crystal  space group  system  measured  theory  remark  result
CaTi2O4-type magnesium chromite  -  -  -  HSE  -  elastic constant C33 387 GPa; elastic constant C44 137 GPa; elastic constant C66 120 GPa
inverse spinel iron orthotitanate  Imma  -  Fe2TiO4 (Fd-3m): band gap = 2.12 eV  r2SCAN0  -  computed E_g 2.26 eV
Ba2YInSe5  Cmc21  on the r2SCAN+rVV10 structure  band gap = 2.31 eV (powder, diffuse reflectance)  HLE17  -  computed smallest valence-to-conduction band separation at the same k-point 1.59 eV
almandine (Fe3Al2Si3O12)  -  -  -  HSE  -  computed E_g 3.89 eV
GdIn3  Pm-3m  -  -  HSE  in its own antiferromagnetic order  magnetization M 0.00 μ_B/atom
KCu3S2  C2/m  -  a = 14.773, b = 3.946, c = 8.182 Å (single crystal, X-ray diffraction, on the paper's own axes)  HSEsol  -  a-axis lattice constant 14.566 Å; length of lattice vector b 3.869 Å; unit cell dimension c 8.131 Å; angle between the a and c axes 113.50 deg
infinite-layer LaNiO2  -  -  -  revPBE+D3  in its own antiferromagnetic order  magnetization M 0.00 μ_B/atom
C40 niobium disilicide  P6222  -  volume = 14.60 Å³/atom (diffraction)  GGA-PBEsol  -  average volume per atom 14.4 A^3/atom
cubic Laves phase ytterbium dialuminide  -  -  -  GGA-PBEsol  -  average volume per atom 19.7 A^3/atom
Ag5SbS4  Cmc21  -  -  HSE  -  formation energy -0.17 eV per atom
spinel tricobalt tetrasulfide  -  -  -  HSE  -  computed smallest valence-to-conduction band separation at the same k-point 2.28 eV
HoVO4  I41/amd  -  C33 = 310.5 GPa, C44 = 48.5 GPa, C66 = 16.07 GPa  PBE+D3  -  elastic constant C33 310 GPa; elastic constant C44 46.3 GPa; elastic constant C66 18.1 GPa